r²SCAN run on Al1 Ru2 Ti1 in #123 finished: volume = 13.8 Å³ per atom
DFT-LDA run on ordered CaTe₀.₇₅S₀.₂₅ in #221 finished: hole mass (harmonic mean over directions) = 0.309 m_e
GGA-PBEsol run on MgGeSe3 in R-3 finished: density of states within about 0.2 eV of the Fermi level = 0.109 states/eV per atom, shear modulus (Hill average) = 21.42 GPa, Young's modulus (Hill average) = 57.60 GPa, elastic constant C11 = 102.6 GPa, elastic constant C12 = 54.29 GPa, elastic constant C13 = 39.36 GPa
GGA-PBEsol run on cubic ReO₃ in #221, external pressure of 10 GPa (remark: without LO-TO splitting) finished: highest zone-center phonon = 793 cm⁻¹
PET-MAD-S 1.6+D3(BJ) (machine-learned potential) run on Al1 Ga1 In1 N3 in #156, under biaxial strain of -2.4% in the (0001) plane, other dimensions fixed finished: energy relative to the unstrained cell = 20.01 meV/atom, mean in-plane stress, positive in tension = -11.42 GPa
GGA-PBE run on Ag1 N1 O3 in #167 finished: volume = 14.0 Å³ per atom; vs measured: Ag1 N1 O3 (Pbca): volume = 12.97 Å³/atom (diffraction)
GGA-PBE run on TaMo in Pm-3m finished: volume = 16.8 Å³ per atom
GGA-PBEsol run on 2H-AgGaO2 in P63/mmc (remark: doubtful) finished: hole mass (harmonic mean over directions) = 1.389 m_e